Computed values

| Formula | Space group | Case | Functional | Result | measured |
|---|---|---|---|---|---|
| LiIrAl₂ | Fm-3m, cubic | - | GGA-PBEsol | stiffness matrix element C44 112.5 GPa; isotropic Poisson ratio (VRH) 0.298; polycrystalline longitudinal sound velocity 5.506 km/s; transverse wave speed cT in a polycrystalline solid 2.955 km/s; θD from elastic constants 413.0 K | - |
| fluorite-type LuH₂ | Fm-3m, cubic | - | GGA-PBEsol | stiffness matrix element C44 81.89 GPa; Drude ħω_p (rms average over x, y and z) 5.144 eV; direction-averaged ρλ 13.70 10⁻¹⁶ Ω m²; isotropic Poisson ratio (VRH) 0.228; polycrystalline longitudinal sound velocity 4.383 km/s; transverse wave speed cT in a polycrystalline solid 2.601 km/s | - |
| α-Ti | - | - | PET-OMAD-S (machine-learned potential) | stiffness matrix element C44 41.94 GPa; isotropic Poisson ratio (VRH) 0.309; polycrystalline longitudinal sound velocity 6.020 km/s; transverse wave speed cT in a polycrystalline solid 3.167 km/s; θD from elastic constants 412.5 K | C44 = 46.7 GPa (single crystal, 300 K), Poisson's ratio = 0.321 (hcp), longitudinal speed of sound = 6130 m/s (293 K), transverse speed of sound = 3.1 km/s, Debye temperature = 420 K (α, calorimetric) |
| Li₂CuPb | F-43m, cubic | on the lattice of Li2CuSn | LDA | stiffness matrix element C44 62.49 GPa; isotropic Poisson ratio (VRH) 0.300; polycrystalline longitudinal sound velocity 4.027 km/s; transverse wave speed cT in a polycrystalline solid 2.151 km/s; θD from elastic constants 293.2 K | - |
| MgCaO2 | R-3m | - | PET-OMAD-S (machine-learned potential) | stiffness matrix element C44 87.52 GPa; isotropic Poisson ratio (VRH) 0.232; polycrystalline longitudinal sound velocity 8.291 km/s; transverse wave speed cT in a polycrystalline solid 4.897 km/s; θD from elastic constants 717.8 K | - |
| β-Sn | - | at 1.5 GPa | GGA-PBEsol | stiffness matrix element C44 23.90 GPa | Sn (β, I41/amd) at ambient pressure: C44 = 21.9 GPa (301 K) |
| CSi₇ | P3m1, trigonal | - | PET-OMAD-S (machine-learned potential) | stiffness matrix element C44 50.70 GPa; isotropic Poisson ratio (VRH) 0.262; Vickers hardness HV from an empirical formula 8.499 GPa; polycrystalline longitudinal sound velocity 8.379 km/s; transverse wave speed cT in a polycrystalline solid 4.760 km/s; θD from elastic constants 607.6 K | - |
| LiZnGe | P63mc | - | MACE-MPA-0 (machine-learned potential) | stiffness matrix element C44 13.67 GPa; isotropic Poisson ratio (VRH) 0.341; polycrystalline longitudinal sound velocity 3.805 km/s; transverse wave speed cT in a polycrystalline solid 1.867 km/s; θD from elastic constants 244.2 K | - |
| MgO | - | at 4.5 GPa | GGA-PBEsol | stiffness matrix element C44 148.6 GPa; isotropic Poisson ratio (VRH) 0.194; polycrystalline longitudinal sound velocity 9.850 km/s; transverse wave speed cT in a polycrystalline solid 6.070 km/s; θD from elastic constants 954.3 K | MgO (Fm-3m) at ambient pressure: Debye temperature = 936 K (298 K, from elastic constants); MgO (cubic, Fm-3m) at ambient pressure: C44 = 155.8 GPa (single crystal, 298 K); MgO (periclase, Fm-3m) at ambient pressure: longitudinal speed of sound = 9.68 km/s; MgO (rock salt, Fm-3m) at ambient pressure: Poisson's ratio = 0.182 (298 K, Hill average of single-crystal elastic constants, ultrasonic pulse), transverse speed of sound = 6.04 km/s (polycrystal) |
| CdSnF₆ | R-3, rhombohedral | - | PET-OMAD-S (machine-learned potential) | stiffness matrix element C44 26.75 GPa; isotropic Poisson ratio (VRH) 0.126; polycrystalline longitudinal sound velocity 2.737 km/s; transverse wave speed cT in a polycrystalline solid 1.790 km/s; θD from elastic constants 233.7 K | - |
| MgZnTe₂ | R3m, rhombohedral | - | PET-OMAD-S (machine-learned potential) | stiffness matrix element C44 13.00 GPa; isotropic Poisson ratio (VRH) 0.330; polycrystalline longitudinal sound velocity 3.616 km/s; transverse wave speed cT in a polycrystalline solid 1.822 km/s; θD from elastic constants 194.4 K | - |
| W₅Mo₃ | R32, rhombohedral | - | EAM (force field) | stiffness matrix element C44 147.5 GPa; isotropic Poisson ratio (VRH) 0.302; polycrystalline longitudinal sound velocity 5.457 km/s; transverse wave speed cT in a polycrystalline solid 2.905 km/s; θD from elastic constants 378.7 K | - |
| GaBNAs | P-6m2, hexagonal | +1% biaxial strain in the (0001) plane | PBE+D3(BJ) | stiffness matrix element C44 8.98 GPa; strain energy per atom 4.600 meV/atom; isotropic Poisson ratio (VRH) 0.232 | - |
| ZrWAlC | P6₃mc, hexagonal | - | MACE-MPA-0 (machine-learned potential) | stiffness matrix element C44 97.97 GPa; isotropic Poisson ratio (VRH) 0.269; polycrystalline longitudinal sound velocity 5.505 km/s; transverse wave speed cT in a polycrystalline solid 3.094 km/s; θD from elastic constants 416.6 K | - |
| InAlO₃ | R3m, rhombohedral | - | PET-OMAD-S+D3(BJ) (machine-learned potential) | stiffness matrix element C44 107.0 GPa; isotropic Poisson ratio (VRH) 0.307; polycrystalline longitudinal sound velocity 7.344 km/s; transverse wave speed cT in a polycrystalline solid 3.873 km/s; θD from elastic constants 583.8 K | - |
| Ti₂CuAl | P4/mmm, tetragonal | - | PET-OMAD-S (machine-learned potential) | stiffness matrix element C44 87.79 GPa; isotropic Poisson ratio (VRH) 0.349; polycrystalline longitudinal sound velocity 5.673 km/s; transverse wave speed cT in a polycrystalline solid 2.732 km/s; θD from elastic constants 372.9 K | - |
| ScGaAl₂N₄ | R3m, rhombohedral | - | PET-MAD-S 1.6 (machine-learned potential) | stiffness matrix element C44 135.3 GPa; isotropic Poisson ratio (VRH) 0.227; polycrystalline longitudinal sound velocity 9.477 km/s; transverse wave speed cT in a polycrystalline solid 5.631 km/s; θD from elastic constants 883.0 K | - |
| Ge₃Si | P-4m2, tetragonal | -3% biaxial strain in the (001) plane | GGA-PBEsol | stiffness matrix element C44 62.78 GPa; strain energy per atom 18.52 meV/atom; mean in-plane stress (negative in compression) -4.672 GPa; isotropic Poisson ratio (VRH) 0.257; polycrystalline longitudinal sound velocity 5.684 km/s; transverse wave speed cT in a polycrystalline solid 3.251 km/s | - |
| LiAsH₆ | R-3, rhombohedral | - | GGA-PBEsol | stiffness matrix element C44 16.30 GPa; isotropic Poisson ratio (VRH) 0.265; polycrystalline longitudinal sound velocity 4.084 km/s; transverse wave speed cT in a polycrystalline solid 2.310 km/s; θD from elastic constants 381.3 K | - |
| TiSiC2 | P3m1 | - | MACE-MPA-0 (machine-learned potential) | stiffness matrix element C44 59.42 GPa; isotropic Poisson ratio (VRH) 0.342; polycrystalline longitudinal sound velocity 8.017 km/s; transverse wave speed cT in a polycrystalline solid 3.929 km/s; θD from elastic constants 578.7 K | - |
| Li₂RhIn | F-43m, cubic | - | GGA-PBEsol | stiffness matrix element C44 50.14 GPa; isotropic Poisson ratio (VRH) 0.346 | - |
| InN | - | +3% biaxial strain in the (0001) plane | GGA-PBEsol | stiffness matrix element C44 52.66 GPa; strain energy per atom 19.83 meV/atom; mean in-plane stress (negative in compression) 6.827 GPa; isotropic Poisson ratio (VRH) 0.294; polycrystalline longitudinal sound velocity 5.248 km/s; transverse wave speed cT in a polycrystalline solid 2.833 km/s | InN (P63mc): C44 = 55 GPa (film, grazing-incidence inelastic x-ray scattering) |
| Hf₂Li | I4/mmm, tetragonal | - | PET-OMat-S (machine-learned potential) | stiffness matrix element C44 40.51 GPa; isotropic Poisson ratio (VRH) 0.222; polycrystalline longitudinal sound velocity 2.876 km/s; transverse wave speed cT in a polycrystalline solid 1.718 km/s; θD from elastic constants 206.2 K | - |
| Ti2TaRu3 | P4/mmm | - | PET-OMat-S (machine-learned potential) | stiffness matrix element C44 87.33 GPa; isotropic Poisson ratio (VRH) 0.320; polycrystalline longitudinal sound velocity 5.630 km/s; transverse wave speed cT in a polycrystalline solid 2.899 km/s; θD from elastic constants 391.4 K | - |